{"formula": "AlInN2", "sg": "P-6m2, hexagonal", "xc": "hybrid DFT (HSE06)", "calculated smallest direct gap [eV]": 2.389, "experimental value": "Al0.5In0.5N (alloy, wurtzite, P63mc): optical gap = 2.56 eV (film, sputtered on sapphire, degenerate n-type 10^20-10^21 cm-3, Burstein-Moss shifted)"}
{"formula": "WCoP", "sg": "Pnma, orthorhombic", "case": "-1.5% biaxial strain in the (001) plane", "xc": "WC", "volume [Å³ per atom]": 11.8}
{"formula": "PbSi4C5", "sg": "R3m, rhombohedral", "case": "-1.2% biaxial strain in the (0001) plane", "xc": "DFT-PBE", "a [Å]": 3.175, "c lattice constant [Å]": 40.13, "ρ_calc [g/cm3]": 5.399, "average nearest-neighbor distance ⟨dNN⟩ [Å]": 1.911, "shortest bond length from Si to its first coordination sphere [Å]": 1.840, "d_max from Si to its first coordination shell [Å]": 1.936}
{"formula": "NbZrO4", "sg": "P4/mmm, tetragonal", "case": "+0.8% uniaxial strain along [001]", "xc": "DFT-PBE", "a [Å]": 3.582, "c lattice constant [Å]": 5.069, "ρ_calc [g/cm3]": 6.336, "average nearest-neighbor distance ⟨dNN⟩ [Å]": 2.184, "shortest bond length from O to its first coordination sphere [Å]": 2.179, "d_max from O to its first coordination shell [Å]": 2.586}
{"formula": "brizziite (sodium antimonate)", "xc": "CHGNet 0.3.0 (machine-learned potential)", "Voigt–Reuss–Hill shear modulus [GPa]": 24.90, "modulus of elasticity (Hill average) [GPa]": 65.82, "elastic tensor component C11 [GPa]": 131.6, "elastic tensor component C12 [GPa]": 66.50, "elastic tensor component C13 [GPa]": 29.22, "elastic tensor component C33 [GPa]": 76.75}
{"formula": "lanthanum tantalate", "sg": "P-4m2, tetragonal", "xc": "DFT (LDA)", "volume [Å³ per atom]": 12.0, "experimental value": "LaTaO4 (Cmc21): volume = 13.61 Å³/atom (diffraction)"}
{"formula": "ErS", "sg": "Fm-3m", "xc": "DFT-PBEsol", "remark": "not the ground state", "average DOS within approximately ±0.2 eV of the Fermi level [states/eV per atom]": 7.494, "mean Fermi velocity ⟨vF⟩ [10⁵ m/s]": 0.310, "spin polarization ratio near the Fermi energy [%]": -97.50, "maximum local spin moment [Bohr magnetons]": 2.296}
{"formula": "HfNb2TiO8", "sg": "Cmm2", "case": "+3% uniaxial strain along [001], other dimensions held", "xc": "DFT-PBE", "remark": "doubtful", "average DOS within approximately ±0.4 eV of the Fermi level [states/eV per atom]": 0.584}